DFT results

We ran MACE-MPA-0+D3(BJ) (machine-learned potential) on AlGdO3 in R-3c (ε_[1-100] = +3%, uniaxial) and found that its cell volume per atom is 10 Å3/atom. As measured, unstrained AlGdO3 (Pnma) has a volume of 10.38 Å³/atom (295 K, diffraction). We ran PBEsol on a nanosheet of In2TeSe and found that its min. optical phonon freq. at Γ (imag. as negative) is 35.85 cm^-1. We ran PBEsol on Pt4Co2Fe in R-3m and found that its electronic density of states near the Fermi level (within about 0.2 eV) is 0.976 states/eV per atom, its spin polarization around the Fermi energy is -53.99 % and its maximum local spin moment is 2.847 μB. We ran PBE+D3(BJ) on NbMoS3Se in P3m1 and found that its E_form is -1.0 eV/atom.